Computed values

Calculations on orthorhombic ZnGeN2 [Pna21] with PBE0 yield a cell length a of 5.450 Å, a b-axis lattice constant of 6.434 Å and a unit-cell parameter c of 5.182 Å. Experiment gives it a = 5.467, b = 6.446, c = 5.191 Å (powder XRD, on the paper's own axes).
Calculations on post-perovskite CaPtO3 with MS2 yield an atomic volume of 11 A^3/atom. As measured, it has a volume of 11.40 Å³/atom (diffraction).
Calculations on A-type Pr2O3 [P-3m1] with LAK yield an E_f of -3.6 eV/atom. Experimentally, it has a formation enthalpy of -1810 kJ/mol (powder, 298 K, solution calorimetry).
Calculations on orpiment (As2S3) [P2_1/c] with PBEsol yield an atomic volume of 22 A^3/atom. Experiment gives it a volume of 23.14 Å³/atom (diffraction).
Calculations on ZnMn2O4 [I41/amd] with r2SCAN+rVV10 yield a crystal cohesive energy of 4.90 eV/atom.
With HSEsol, we obtain for rhombohedral KIO3 a static relative permittivity of 10. When KIO3 (P1) is measured, the static permittivity is 10 (293 K, at 100 kHz).
With PBE, we obtain for NiPS3 [C2/m] an E_f of -0.3 eV/atom.
Calculations on zinc-blende GaAs [F-43m] with revPBE yield a bulk modulus of 57 GPa. In experiments on GaAs (F-43m), the bulk modulus is 75.4 GPa (single crystal, 298 K, from single-crystal elastic constants).
With BLYP, we obtain for B3 AlSb a high-frequency dielectric constant ε∞ of 12.3. In experiments on it, the electronic permittivity is 10.24.
Calculations on wolframite-type MgMoO4 [P2/c] with HSE06 yield a cell length a of 4.691 Å, a b-axis lattice constant of 5.700 Å, a unit-cell parameter c of 4.871 Å and an angle between the a and c axes of 90.15 °.
With PBE, we obtain for Ti3O5(OH)2 [C2/m] a cell length a of 16.356 Å, a unit-cell parameter c of 9.534 Å and an angle between the a and c axes of 99.70 °.
With rVV10, we obtain for Ag2WO4 [Pnn2] (remark: without LO-TO splitting) a highest optical phonon frequency at Γ of 841 1/cm. When Ag2WO4 (Fd-3m) is measured, the highest zone-centre phonon is 912 cm⁻¹ (powder, micro-Raman).